Simulation summary

In5Ga3N8 (P-4), +1% biaxial strain in the (001) plane / RPBE+D3 (remark: doubtful: the gap is so narrow that the bands may be crossed or inverted) / computed smallest direct gap 0.069 eV
ordered K0.5Li0.5Te (P6_3/mmc) / AM05 / volume 35.4 Å³/atom
B2 ScAl (Pm-3m), +2.4% biaxial strain in the (001) plane / PBEsol / density of states within about 0.2 eV of the Fermi level 0.423 states/eV per atom / mean Fermi velocity 4.442 10⁵ m/s / energy relative to the unstrained cell 4.449 meV/atom / mean in-plane stress, positive in tension 1.686 GPa
BiSbI6, sheet, +1% uniaxial strain along the shortest lattice vector / LDA / computed band gap 2.26 eV
MgO (Fm-3m), (001) biaxial strain, ε = -1.2% / SCAN / volume 9.1 Å³/atom [expt.: unstrained MgO (Fm-3m): volume = 9.34 Å³/atom (296 K, diffraction)]
Hf3S5Se (P3m1) / PBE+D3(BJ) / volume 22.1 Å³/atom
Cu2FeSSe2 (P3m1), uniaxial [11-20] strain of +1% / PET-OMat-S (machine-learned potential) / volume 18.5 Å³/atom
Ga6AsN5 (P31m), +1.6% equibiaxial strain in (0001), other strain components zero / HSE06@PBE / computed smallest direct gap 1.602 eV
TiO (P-6m2) / MACE-MPA-0 (machine-learned potential) / formation energy -2.45 eV/atom [expt.: TiO (phase not stated): formation enthalpy = -543 kJ/mol, or -2.81 eV/atom (298 K)]
In5Ga2P4As3 (R3m), +3% equibiaxial strain in (11-20), other strain components zero / PBE / energy relative to the unstrained cell 18.38 meV/atom / mean in-plane stress, positive in tension 3.564 GPa
Al3P2As (P3m1), (10-10) biaxial strain, ε = +0.75% / PBEsol / lattice constant c 9.669 Å / density 2.809 g/cm³ / mean distance to the nearest neighbour 2.391 Å / shortest distance from P to its first shell of neighbours 2.381 Å / longest distance from P to its first shell of neighbours 2.396 Å / strain normal to the (10-10) plane -0.518 %
K5CuSe3 (P-62m) / rSCAN / electron effective mass 0.29 m_e